{"formula": "HfMoS4", "sg": "P-6m2", "xc": "rev-vdW-DF2", "elastic modulus C44 [GPa]": 9.10, "Poisson's ratio (Voigt–Reuss–Hill average)": 0.294}
{"formula": "Pb6PAs3", "sg": "R-3m", "xc": "PET-MAD-S 1.6 (machine-learned potential)", "elastic modulus C44 [GPa]": 5.77}
{"formula": "wurtzite aluminium phosphide", "sg": "P6_3mc", "xc": "PET-OMAD-S+D3(BJ) (machine-learned potential)", "elastic modulus C44 [GPa]": 33.14, "Poisson's ratio (Voigt–Reuss–Hill average)": 0.297, "hardness (Vickers, empirical estimate) [GPa]": 6.097, "speed of sound (longitudinal, polycrystalline) [km s⁻¹]": 7.620, "transverse sound velocity vt of the polycrystalline aggregate [km s⁻¹]": 4.093, "Debye temperature (elastic) [K]": 501.6, "experimental value": "AlP (F-43m): microindentation hardness = 5.5 GPa, Debye temperature = 687 K (300 K)"}
{"formula": "InGaAlSb3", "sg": "P3m1", "xc": "GGA-PBEsol", "remark": "doubtful", "elastic modulus C44 [GPa]": 22.58, "Poisson's ratio (Voigt–Reuss–Hill average)": 0.295, "hardness (Vickers, empirical estimate) [GPa]": 3.476, "speed of sound (longitudinal, polycrystalline) [km s⁻¹]": 3.913, "transverse sound velocity vt of the polycrystalline aggregate [km s⁻¹]": 2.108, "Debye temperature (elastic) [K]": 223.5}
{"formula": "SnZn2SeTe2", "sg": "P-3m1", "xc": "PET-OMat-S (machine-learned potential)", "elastic modulus C44 [GPa]": 20.89, "Poisson's ratio (Voigt–Reuss–Hill average)": 0.327, "speed of sound (longitudinal, polycrystalline) [km s⁻¹]": 3.463, "transverse sound velocity vt of the polycrystalline aggregate [km s⁻¹]": 1.755, "Debye temperature (elastic) [K]": 200.3}
{"formula": "CdMg3S3Se", "sg": "P3m1", "xc": "PET-MAD-S 1.6+D3(BJ) (machine-learned potential)", "elastic modulus C44 [GPa]": 16.62, "Poisson's ratio (Voigt–Reuss–Hill average)": 0.354, "speed of sound (longitudinal, polycrystalline) [km s⁻¹]": 5.119, "transverse sound velocity vt of the polycrystalline aggregate [km s⁻¹]": 2.435, "Debye temperature (elastic) [K]": 283.5}
{"formula": "ordered InTe0.5Se0.5", "sg": "R3m", "xc": "PBE+D3(BJ)", "elastic modulus C44 [GPa]": 10.17, "Poisson's ratio (Voigt–Reuss–Hill average)": 0.275}
{"formula": "HfNbN2", "sg": "P3m1", "xc": "MACE-MPA-0 (machine-learned potential)", "remark": "doubtful: it relaxed to a cell whose proportions differ from the given one's by over 8%", "elastic modulus C44 [GPa]": 42.85, "Poisson's ratio (Voigt–Reuss–Hill average)": 0.411, "speed of sound (longitudinal, polycrystalline) [km s⁻¹]": 5.301, "transverse sound velocity vt of the polycrystalline aggregate [km s⁻¹]": 2.064, "Debye temperature (elastic) [K]": 291.0}
{"formula": "Ga3PAsSb", "sg": "P3m1", "xc": "PET-OMat-S (machine-learned potential)", "elastic modulus C44 [GPa]": 31.28, "Poisson's ratio (Voigt–Reuss–Hill average)": 0.243, "hardness (Vickers, empirical estimate) [GPa]": 5.150, "speed of sound (longitudinal, polycrystalline) [km s⁻¹]": 4.540, "transverse sound velocity vt of the polycrystalline aggregate [km s⁻¹]": 2.646, "Debye temperature (elastic) [K]": 299.6}
{"formula": "ordered Ga0.5Al0.5P", "sg": "P-4m2", "xc": "PET-OMAD-S+D3(BJ) (machine-learned potential)", "elastic modulus C44 [GPa]": 57.22}
{"formula": "half-Heusler MgCuBi", "xc": "GGA-PBEsol", "elastic modulus C44 [GPa]": 37.24, "Poisson's ratio (Voigt–Reuss–Hill average)": 0.284, "speed of sound (longitudinal, polycrystalline) [km s⁻¹]": 3.738, "transverse sound velocity vt of the polycrystalline aggregate [km s⁻¹]": 2.053, "Debye temperature (elastic) [K]": 246.1}
{"formula": "ordered AlP0.5As0.5", "sg": "R-3m", "xc": "SevenNet-l3i5 (machine-learned potential)", "elastic modulus C44 [GPa]": 47.02, "Poisson's ratio (Voigt–Reuss–Hill average)": 0.314, "speed of sound (longitudinal, polycrystalline) [km s⁻¹]": 6.064, "transverse sound velocity vt of the polycrystalline aggregate [km s⁻¹]": 3.158, "Debye temperature (elastic) [K]": 407.0}
{"formula": "Y3TiO6", "sg": "P-62m", "xc": "MACE-MPA-0 (machine-learned potential)", "elastic modulus C44 [GPa]": 24.41, "Poisson's ratio (Voigt–Reuss–Hill average)": 0.370, "speed of sound (longitudinal, polycrystalline) [km s⁻¹]": 5.555, "transverse sound velocity vt of the polycrystalline aggregate [km s⁻¹]": 2.520, "Debye temperature (elastic) [K]": 325.1}
{"formula": "Li3Hf2Ir3B", "sg": "R3m", "xc": "PET-OMat-S (machine-learned potential)", "elastic modulus C44 [GPa]": 45.56}
{"formula": "fcc platinum", "xc": "r²SCAN", "elastic modulus C44 [GPa]": 57.96, "experimental value": "C44 = 76.5 GPa (single crystal, 300 K)"}
{"formula": "PdNi5", "sg": "P-6m2", "xc": "SevenNet-l3i5 (machine-learned potential)", "elastic modulus C44 [GPa]": 58.86}
{"formula": "ordered Cd0.5Hg0.5S0.5Te0.5", "sg": "P3m1", "xc": "GGA-PBE", "elastic modulus C44 [GPa]": 10.42, "Poisson's ratio (Voigt–Reuss–Hill average)": 0.360, "speed of sound (longitudinal, polycrystalline) [km s⁻¹]": 2.999, "transverse sound velocity vt of the polycrystalline aggregate [km s⁻¹]": 1.403, "Debye temperature (elastic) [K]": 148.3}
{"formula": "ordered HgS0.5Se0.5", "sg": "P-4m2", "xc": "GGA-PBE", "remark": "doubtful: the k-mesh, or the interpolation on it, may be too coarse", "elastic modulus C44 [GPa]": 20.31, "Poisson's ratio (Voigt–Reuss–Hill average)": 0.368, "speed of sound (longitudinal, polycrystalline) [km s⁻¹]": 2.949, "transverse sound velocity vt of the polycrystalline aggregate [km s⁻¹]": 1.348, "Debye temperature (elastic) [K]": 147.4}
{"formula": "InAuP2", "sg": "R3m", "xc": "PET-OMAD-S (machine-learned potential)", "elastic modulus C44 [GPa]": 6.77, "Poisson's ratio (Voigt–Reuss–Hill average)": 0.431, "speed of sound (longitudinal, polycrystalline) [km s⁻¹]": 3.756, "transverse sound velocity vt of the polycrystalline aggregate [km s⁻¹]": 1.310, "Debye temperature (elastic) [K]": 156.4}
{"formula": "SnSi3C4", "sg": "P-43m", "xc": "LDA", "elastic modulus C44 [GPa]": 196.7, "Poisson's ratio (Voigt–Reuss–Hill average)": 0.201, "hardness (Vickers, empirical estimate) [GPa]": 23.11, "speed of sound (longitudinal, polycrystalline) [km s⁻¹]": 9.433, "transverse sound velocity vt of the polycrystalline aggregate [km s⁻¹]": 5.769, "Debye temperature (elastic) [K]": 844.4}
{"formula": "AgCuSnBi", "sg": "P3m1", "xc": "MACE-MPA-0 (machine-learned potential)", "elastic modulus C44 [GPa]": 21.86, "Poisson's ratio (Voigt–Reuss–Hill average)": 0.360, "speed of sound (longitudinal, polycrystalline) [km s⁻¹]": 2.851, "transverse sound velocity vt of the polycrystalline aggregate [km s⁻¹]": 1.333, "Debye temperature (elastic) [K]": 156.8}
{"formula": "AuAg2In", "sg": "P3m1", "xc": "PET-OMat-S (machine-learned potential)", "elastic modulus C44 [GPa]": 28.80, "Poisson's ratio (Voigt–Reuss–Hill average)": 0.403, "speed of sound (longitudinal, polycrystalline) [km s⁻¹]": 2.785, "transverse sound velocity vt of the polycrystalline aggregate [km s⁻¹]": 1.122, "Debye temperature (elastic) [K]": 140.3}
{"formula": "ScSi2TaO8", "sg": "I-4", "xc": "MACE-MPA-0 (machine-learned potential)", "elastic modulus C44 [GPa]": 65.92, "Poisson's ratio (Voigt–Reuss–Hill average)": 0.308, "speed of sound (longitudinal, polycrystalline) [km s⁻¹]": 7.607, "transverse sound velocity vt of the polycrystalline aggregate [km s⁻¹]": 4.005, "Debye temperature (elastic) [K]": 624.4}
{"formula": "rock-salt ZrC", "sg": "Fm-3m", "xc": "GGA-PBE", "elastic modulus C44 [GPa]": 153.6, "Poisson's ratio (Voigt–Reuss–Hill average)": 0.205, "speed of sound (longitudinal, polycrystalline) [km s⁻¹]": 8.198, "transverse sound velocity vt of the polycrystalline aggregate [km s⁻¹]": 4.992, "Debye temperature (elastic) [K]": 697.0, "experimental value": "C44 = 160 GPa (roughly, at room temperature, from phonon dispersion curves), Poisson's ratio = 0.196 (cubic, 293 K, polycrystal average from single-crystal data), longitudinal speed of sound = 8.24 km/s (298 K), Debye temperature = 649 K (calorimetric, per gram-atom of alloy, low-temperature heat capacity)"}